An As_O center (site 2 of 2) in aluminum monoxycarbide (Al2CO) (No. 46) (1 in 8) was studied in GGA-PBE (remark: doubtful), where its total magnetic moment per cell equals 0.312 μ_B and its maximum atom-resolved spin moment equals 0.082 μ_B. Within GGA-PBE, the (110) surface of NbFeZn2 (P4/mmm) (5.8 Å film) (remark: doubtful: it includes the strain energy of another functional's geometry) is found to have a surface energy per unit area of 1.91 J/m². A (010) slab of NbW (No. 65) (9.1 Å film) was studied in BLYP, where its computed energy gap equals 0.00 eV. Within PET-MAD-S 1.6 (machine-learned potential), a (010) slab of NbVP2 (No. 44) (6.6 Å film) is found to have a surface energy per unit area of 2.40 J/m². Si5Ge4Sn (No. 44) was studied in GGA-PBE, where its isotropic shear modulus μ (Hill approximation) equals 48.54 GPa, its polycrystalline Young's modulus (Hill) equals 118.0 GPa, its Voigt-Reuss-Hill Poisson ratio ν_VRH equals 0.216 and its Vickers hardness HV from an empirical formula equals 7.330 GPa. Within SevenNet-0 (machine-learned potential), MgCd4HgSeS5 (No. 8) is found to have an average volume per atom of 26.5 Å³ per atom. In the lab, Fe0.5Ni0.5 (alloy, Fm-3m) shows a saturation moment per atom of 1.69 μB (experimental value quoted from Swartzendruber et al.). L10 NiFe was studied in GGA-PBEsol, where its magnetic moment per atom equals 1.60 Bohr magnetons per atom. Within PW91, a (11-20) slab of MgZnO2 (No. 156) (6.6 Å film) is found to have a surface energy per unit area of 1.26 J/m². A P_S center in a sheet of Nb2CS2 (25% P) was studied in rSCAN (remark: doubtful), where its E_vac − EF equals 6.13 eV. Mg3ZnSi4N8 (P1) was studied in GGA-PBE, where its ΔEf equals -1.09 eV/atom. Experiment gives AgCl (Fm-3m) an electron affinity of 3 eV. A (10-10) slab of silver chloride (AgCl) (No. 186) (3.6 Å film) was studied in GGA-PBEsol, where its EA equals 3.78 eV. Within GGA-PBE, a (010) slab of PtNiSi2 (No. 26) (5.9 Å film) is found to have a surface energy per unit area of 1.93 J/m². A sheet of BN (P-6m2) (4 layers) was studied in HSE (remark: doubtful), where its valence band maximum below the vacuum level equals 6.64 eV. A (111) slab of palladium ditelluride (PdTe2) (No. 205) (3.8 Å film) was studied in GGA-PBE (remark: doubtful: it includes the strain energy of another functional's geometry), where its surface energy per unit area equals 0.42 J/m². When GeS (orthorhombic layered, Pnma) is measured, the ionisation energy is 5.74 eV (XPS). Within GGA-PBEsol, a (11-20) slab of germanium monosulfide (GeS) (No. 160) (7.5 Å film) is found to have a valence band maximum below the vacuum level of 4.88 eV. An As_i (q = 0) center in InAlPAs (No. 160) (under -1.5% of biaxial strain in the (0001) plane (on the ordered crystal's own axes), 28-atom cell, from the pure elements) was studied in PBE+D3(BJ) (remark: doubtful: it includes the strain energy of another functional's geometry), where its E_f equals 2.61 eV. A (100) slab of HfTi2 (No. 12) (10.6 Å film) was studied in r2SCAN+D3(BJ)-ATM+SOC, where its DOS within ~0.2 eV of EF equals 1.192 states/eV per atom. A (001) slab of fcc technetium (3.9 Å film) was studied in GGA-PBE, where its surface energy per unit area equals 2.82 J/m². Within MACE-MPA-0 (machine-learned potential), a (11-20) slab of Pb5SSe2Te2 (No. 160) (4.4 Å film) is found to have a surface energy per unit area of 0.15 J/m². A sheet of SnHfO3 (R-3) (1 layer) was studied in rev-vdW-DF2, where its mean distance to the closest neighbouring atom equals 2.101 Å, its thickness d from the bottommost to the topmost atom equals 4.426 Å and its unit-cell edge length a equals 5.402 Å. Within r²SCAN, GaAlP2 (No. 8) is found to have a volumetric mass density of 3.226 g cm⁻³, a mean distance to the closest neighbouring atom of 2.366 Å, a unit-cell edge length a of 6.695 Å, a unit-cell edge length b of 11.60 Å, a c of 6.695 Å and an angle β between the conventional lattice vectors a and c of 109.5 deg. Within GGA-PBEsol, Cd substituting for Ga in InGaZnO4 (R3m) (1 in 4) is found to have a total magnetic moment per cell of 0.940 μ_B and a maximum atom-resolved spin moment of 0.191 μ_B. Within rev-vdW-DF2, the (001) surface of orthorhombic PtSi (Pnma) (5.9 Å film) (remark: doubtful: it includes the strain energy of another functional's geometry) is found to have a surface energy per unit area of 1.79 J/m². Within GGA-PBEsol, a Pd_Au center in AuCo2Sn (No. 187) (12.5% Pd) is found to have a unit-cell edge length a of 3.982 Å, a c of 4.680 Å, a mean dopant–neighbour distance over the 6 closest atoms of 2.556 Å and a change in cell volume per atom of -0.605 %. Within PBE+D3, the (11-20) surface of CdSnPSb (R3m) (8.7 Å film) is found to have an EA of 4.42 eV. Au (Im-3m) was studied in GGA-PBE, where its DOS within ~0.2 eV of EF equals 0.292 states/eV per atom and its mean Fermi speed equals 13.77 10⁵ m/s. A Sb_Ta center in TaSiC2 (No. 186) (12.5% Sb) was studied in GGA-PBEsol, where its DOS within ~0.4 eV of EF equals 0.358 states/eV per atom. A (100) slab of Tl2PbSnTe4 (No. 12) (22.2 Å film) was studied in GGA-PBEsol, where its E_vac − EF equals 4.23 eV. Within GGA-PBE, a Hg_Li center (site 2 of 2) in Li2TaNbO6 (No. 146) (1 in 8) (remark: doubtful: it includes the strain energy of another functional's geometry) is found to have a substitution energy E_sub of 5.87 eV. Within SCAN, Ti6GaBSb (No. 174) is found to have a DOS within ~0.4 eV of EF of 0.707 states/eV per atom. In experiments on the (110) surface of InP (F-43m), the surface energy is 0.86 J/m² (single crystal, (110) face, indentation bend fracture). Within PBE+D3(BJ), the (110) surface of zinc-blende InP (F-43m) (12.5 Å film) (remark: doubtful: it includes the strain energy of another functional's geometry) is found to have a surface energy per unit area of 0.82 J/m². The (100) surface of GeSiO4 (Pmn21) (8.3 Å film) was studied in GGA-PBEsol, where its valence band maximum below the vacuum level equals 6.88 eV.